1. thenardite (Na2SO4) in Fddd: revPBE static dielectric constant 6.8 [lab value: static permittivity 7.9 (298 K)]
2. Pb4Ga4GeS12 in P-421c: HSE06, corrected for spin-orbit coupling formation energy -0.63 eV/atom
3. PbCl2-type barium diiodide: r²SCAN+rVV10 cohesive energy 3.81 eV per atom [lab value: cohesive energy 3.55 eV per atom (heats of formation)]
4. Ru2Ge3 in P-4c2: revPBE lattice constant a 5.803 Å, lattice constant c 9.391 Å [lab value: a = 5.709 Å (tetragonal Ru2Si3 type, x-ray diffraction)]
5. rutile GeO2 in P42/mnm: LAK volume 9.5 Å³/atom [lab value: volume 9.22 Å³/atom (diffraction)]
6. SrB6 in Pm-3m, on the r2SCAN structure: HSE06 with spin-orbit coupling computed band gap 0.41 eV [lab value: band gap 1.15 eV (cubic hexaboride, single crystal, ARPES)]
7. Mo2S3 in P21/m: BLYP volume 18.1 Å³/atom [lab value: volume 16.48 Å³/atom (diffraction)]
8. Ir₂La in Fd-3m: B3LYP formation energy -0.91 eV/atom
9. A15 trivanadium silicide: revPBE+D3 magnetic moment 0.00 μB/atom
10. gamma-trigermanium tetranitride in Fd-3m: r2SCAN meta-GGA formation energy -0.04 eV/atom [lab value: Ge3N4 (phase not stated): formation enthalpy -63 kJ/mol]
11. K2FeGe3Se8 in P21: DFT (PBE) computed band gap 0.14 eV [lab value: band gap 1.95 eV (monoclinic)]
12. W₂BiErO₉ in Pnma: DFT (PBEsol) lattice constant a 31.915 Å, lattice constant b 5.620 Å, lattice constant c 3.903 Å [lab value: a = 32.112, b = 5.64, c = 3.958 Å (293 K, diffraction, on the paper's own axes)]
13. FeB-type HfSi in Pnma: DFT-LDA volume 16.3 Å³/atom [lab value: volume 16.97 Å³/atom (diffraction)]
14. erbium aluminum garnet (Er₃Al₅O₁₂): MS2 lattice constant a 11.912 Å [lab value: a = 11.98 Å (garnet)]
15. InCsTe₂ in C2/c, on the r2SCAN+rVV10 structure: HSE06 with spin-orbit coupling computed least direct gap 2.03 eV
16. KZn₄B₃O₉ in P2/c: BEEF-vdW computed least direct gap 2.94 eV